First-principles data

Formula & Space group & System & Theory & Remark & Result & measured \\
\hline
cubic Ti6AlSnC2 & Fm-3m, no. 225 & - & SOGGA & - & volume per atom 14.4 Å³ per atom & - \\
TiAg6Al5 & Cmmm & - & MS2 & - & density of states N(E) averaged over approximately EF ± 0.4 eV 0.423 states/eV per atom & - \\
SrZrO3 & Pnma & +3% biaxial strain in the (100) plane & hybrid DFT (HSE06) & - & calculated lowest direct band-gap energy E_dir 4.981 eV; ΔE vs. the undeformed cell 22.07 meV/atom; mean in-plane normal stress in the tension-positive convention 8.113 GPa & - \\
NaCuSe & Cmme & - & DFT (PBEsol) & - & directionally averaged hole effective mass (harmonic mean) 1.137 m_e; VRH shear modulus G 6.33 GPa; Hill-averaged Young's modulus 17.45 GPa; Hill-averaged Poisson ratio 0.378; longitudinal acoustic velocity (polycrystalline average) 2.929 km/s & - \\
tetragonal Sr3AsClBr2 & P4/mmm, no. 123 & - & WC & doubtful: it includes the strain energy of another functional's geometry & formation energy -1.98 eV per atom & - \\
orthorhombic CrSb2 & Pnn2, no. 34 & +1% uniaxial strain along [100] & DFT (LDA) & - & calculated band gap Eg 0.00 eV & unstrained CrSb2 (orthorhombic marcasite, Pnnm): band gap 0.14 eV (electrical resistivity) \\
monoclinic Zn2Si2P3Bi & C2, no. 5 & - & hybrid DFT (HSE06) & doubtful & CBM effective mass 0.27 m_e & - \\
α-CO & P213 & -2.4% uniaxial strain along [001] & DD-RSH-CAM & doubtful: the cells may differ in a second way, such as a distortion that only some of them made, so their differences needn't come from the stated change & calculated band gap Eg 12.92 eV & - \\
monoclinic ordered LaP0.8Sb0.2 & C2/m, no. 12 & +1% biaxial strain in the (001) plane, other dimensions held & PET-OMat-S (machine-learned potential) & - & ΔE vs. the undeformed cell 2.814 meV/atom; mean in-plane normal stress in the tension-positive convention 1.518 GPa & - \\
monoclinic BeCdHg4Zn2Te8 & Cm, no. 8 & at 4 GPa & rSCAN & - & calculated lowest direct band-gap energy E_dir 0.532 eV & - \\
tetragonal V3As2 & P4/m, no. 83 & - & DFT (r2SCAN) & doubtful & volume per atom 15.0 Å³ per atom & volume 14.78 Å³/atom (diffraction) \\
monoclinic HfTaW2C4 & C2/m, no. 12 & - & DFT (PBEsol) & - & formation energy -0.40 eV per atom & - \\